formula; symmetry; system; method; calculated band gap [eV]; observed
CdSn5O6; Pm; 2D sheet, layer count 2; DFT (LDA); 0.54; -
BiSeI (bismuth selenide iodide); Pnma; (010) facet, t_film = 6.3 Å; DFT-HSE06; 1.85; bulk BiSeI (Pnma): band gap 1.29 eV (powder, diffuse reflectance)
Pb4SeS3; Pm-3m; -; B3PW91; 1.32; -
MgGeAs2; Pna21; (010) surface, 12.6 Å film; PBEsol+D3; 1.05; -
T′-lanthanum copper oxide; I4/mmm; -; optB88-vdW; 0.00; -
YSc3InN5; I4mm; (110) facet, t_film = 6.9 Å; DFT (LDA); 0.81; -
Al4As3P; P-43m; -; RPBE; 1.50; -
ScInN2; P4/mmm; (110) facet, t_film = 4.6 Å; rSCAN; 0.30; -